DFT results

formula & space group & theory & volume [Å³ per atom] & expt. \\
\hline
BiTeI (bismuth telluroiodide) & P3m1 & DFT-HSE06 & 43 & - \\
KB$_{6}$ (potassium hexaboride) & Pm-3m & r2SCANh & 11 & - \\
CsYZnSe$_{3}$ & Cmcm & optB86b-vdW & 30 & volume 29.82 Å³/atom (153 K, diffraction) \\
phenakite-type FLiBe & - & vdW-DF2 & 11 & volume 10.82 Å³/atom (diffraction) \\
BaV$_{6}$O$_{11}$ & P6$_{3}$/mmc & DFT-PBE & 11 & - \\
antiperovskite MgNi$_{3}$C & - & rVV10 & 11 & - \\
BaSi$_{2}$O$_{5}$ (barium disilicate) & Pnma & r2SCAN+rVV10 & 15 & volume 15.05 Å³/atom (diffraction) \\
Cs$_{2}$Hg$_{3}$I$_{8}$ & Cm & SCAN & 47 & volume 45.23 Å³/atom (294 K, diffraction) \\